Simulation summary

When Mn3CuAl4 in Pmmm is calculated with GGA-PBEsol, the density of states within about 0.2 eV of the Fermi energy is 0.826 states/eV per atom, the spin polarization near EF is -49.52 % and the largest on-site spin moment is 1.932 μ_B. When Ti₃TaMg₂C₂ in No. 156 is calculated with PET-MAD-S 1.6 (machine-learned potential), the bulk modulus B is 112 GPa. When orthorhombic-II hafnium oxide (+3% equibiaxial strain in (001), other strain components zero) is calculated with mTASK, the CBM effective mass is 1.17 m₀. When W3Mo3Ni2 in P4mm is calculated with DFT-LDA, the density of states within about 0.2 eV of the Fermi energy is 0.780 states/eV per atom. When SrCaMg2Cu4 in P4/mmm is calculated with PET-OMAD-S (machine-learned potential), the average volume per atom is 19.2 A^3/atom. We ran PET-OMat-S (machine-learned potential) on CoPtNi2Si4 in I4mm and found that its bulk modulus B is 154 GPa. We ran PET-OMAD-S (machine-learned potential) on CoPdSe₃ in No. 161 and found that its lowest ω_opt(Γ) (< 0 if imaginary) is 106.5 cm^-1. When Fe₅PtCoNi₃ in No. 99 (under biaxial strain of -0.8% in the (001) plane) is calculated with r²SCAN, the magnetic moment per atom is 1.90 Bohr magnetons per atom. We ran HSE06+D3(BJ) on C₂N₄O₄S₃ in No. 15 (pressure: 1.5 GPa) and found that its average volume per atom is 13.9 A^3/atom. When C2N4O4S3 (C2/c) at ambient pressure is measured, the volume is 15.61 Å³/atom (293 K, diffraction). We ran GGA-PBEsol on SrPdSi2 in Cmcm and found that its density of states within about 0.2 eV of the Fermi energy is 0.435 states/eV per atom. When PbGeBr₄ in No. 10 is calculated with rVV10 (remark: without LO-TO splitting), the highest optical phonon frequency at Γ is 159 cm^-1. We ran HSE on Pb₃Nb₂ZrO₉ in No. 164 and found that its density of states within about 0.4 eV of the Fermi energy is 0.301 states/eV per atom.